Calculated properties

NaMn2SbSe (I4mm) by r²SCAN+rVV10 => electron density-of-states effective mass 1.81 m0, minimum directional electron effective mass 1.02 m0, heaviest principal electron mass 1.64 m0, energy separation to the next conduction band at the CBM 0.28 eV, m*_DOS,h 1.62 m0, lowest hole effective mass in any crystal direction 0.27 m0
CdBF4 (C2/m) by r²SCAN => crystal density 3.87 g/cm^3, energy of cohesion 4.49 eV atom⁻¹
CaAl2S4 (I-4) by r²SCAN+rVV10 => enthalpy of formation -1.59 eV atom⁻¹
LiMgGa (P-3m1) by r²SCAN, for the best-conducting or the mean polarisation => lowest plasmon energy ħω_p (highest-conductivity or averaged polarization) 12.42 eV
MgCu2-type YPt2, compare: structure by GGA-PBEsol => V0 (PBEsol) 18.26 A^3/atom, PBEsol formation energy -1.105 eV atom⁻¹; vs observed: volume 18.22 Å³/atom (diffraction)
Na2Au (Fddd) by r²SCAN => crystal density 5.47 g/cm^3, E_compound − E_competing phases -8 meV atom⁻¹, energy of cohesion 2.14 eV atom⁻¹, DOS(EF) 0.31 per eV per atom
YAu2Si2 (I4/mmm) by GGA-PBEsol => αK_T (PBEsol, 300 K) 4.97 MPa/K
BaZn2 (P6/mmm) by r²SCAN+rVV10 => crystal density 5.38 g/cm^3, energy of cohesion 2.05 eV atom⁻¹, DOS(EF) 0.674 per eV per atom
Ca2PbH2 (I4/mmm) by r²SCAN => mean atomic volume 19.5 A^3/atom
LiBi (P-6m2) by r²SCAN => crystal density 7.37 g/cm^3, energy of cohesion 2.27 eV atom⁻¹, DOS(EF) 0.328 per eV per atom; vs observed: LiBi (tetragonal, P4/mmm): density 7.43 g/cm³ (X-ray)
LiPdBe2 (Fm-3m) by r²SCAN => magnetization M 0.00 μB per atom
Ti2RuC (I4mm) by r²SCAN => localized surface plasmon resonance quality factor −ε1/ε2 at 450 nm 0.00, reflectivity at 450 nm 60 %, reflectance contrast between polarisations at 450 nm 1 points
KInCl4 (I41/a) by r²SCAN => computed band-gap energy 4.16 eV
NaLuO2 (R-3m) by r²SCAN+rVV10 => enthalpy of formation -3.11 eV atom⁻¹
ScTi3As2 (I4mm) by r²SCAN => fraction of incident solar radiation absorbed by a flat surface 46 %, localized surface plasmon resonance quality factor −ε1/ε2 at 633 nm 0.00, reflectivity at 633 nm 50 %, T_vis (daylight, 10 nm thick film) 30 %, reflectance contrast between polarisations at 633 nm 5 points, plasma frequency anisotropy ωp,mid/ωp,max along the principal axes 1
Li2HgSeI2 (Cmc21) by G0W0 with spin-orbit coupling => computed band-gap energy 4.53 eV
LiHg2 (P6/mmm) by linear response in PBEsol => electron-phonon coupling constant λ 1.72
SrZnNF (R-3m) by r²SCAN => magnetization M 0.00 μB per atom
Ca2CuH3 (Immm) by r²SCAN => magnetization M 0.00 μB per atom
NaZnP (Pnma) by r²SCAN => electron density-of-states effective mass 1.33 m0, minimum directional electron effective mass 0.33 m0, heaviest principal electron mass 1.17 m0, energy separation to the next conduction band at the CBM 0.00 eV, m*_DOS,h 1.33 m0, lowest hole effective mass in any crystal direction 0.63 m0
NaCaCu2As2 (P-3m1) by r²SCAN => electrical resistivity due to phonon scattering at 300 K along the least resistive direction 8.89 μΩ·cm
Ir2ZnGa (Fm-3m) by r²SCAN => magnetization M 0.00 μB per atom
Rb4K6Tl5Cl15 (C2/m) by r²SCAN => magnetization M 0.00 μB per atom
Cs2PbSnBr6 (Fm-3m) by r²SCAN+rVV10 => electron density-of-states effective mass 0.79 m0, minimum directional electron effective mass 0.25 m0, heaviest principal electron mass 0.25 m0, energy separation to the next conduction band at the CBM 0.00 eV, m*_DOS,h 0.11 m0, lowest hole effective mass in any crystal direction 0.12 m0